We ran DFT-PBEsol on GaAl₂As₃ in Immm and found that its compression modulus is 86 GPa.
We ran DFT-PBEsol on MoPd5 in P-62m and found that its compression modulus is 230 GPa.
When indium niobate (InNbO₄) in Pnc2 ((001) in-plane biaxial strain of -1.2%) is calculated with DFT-r2SCAN, the unit-cell parameter a is 5.138 Å, the lattice constant b is 4.773 Å, the unit-cell parameter c is 5.886 Å, the theoretical density is 6.253 g/cc, the ⟨d_NN⟩ is 1.934 Å and the shortest O nearest-neighbour distance is 1.871 Å.
When L12 ZrRh₃ in Pm-3m is calculated with DFT-PBEsol, the volume is 14.9 Å3/atom. Experiment gives it a volume of 15.06 Å³/atom (diffraction).
We ran DFT-r2SCAN on Ni₆TaSb in Cmmm (remark: without LO-TO splitting) and found that its highest Γ-point phonon frequency is 270 cm⁻¹.
When AsP in P-3m1 is calculated with vdW-DF-C09 (remark: doubtful: it relaxed to a cell whose proportions differ from the given one's by over 8%; without LO-TO splitting), the highest Γ-point phonon frequency is 403 cm⁻¹.
We ran DFT-PBEsol on Y₃Co₂Ni in P4/mmm and found that its magnetic moment is 0.16 Bohr magnetons per atom.
When SnZrCl₆ in R-3 (uniaxial strain ε = -0.8% along [0001]) is calculated with DD-r2SCANH, the calculated energy band gap is 4.08 eV.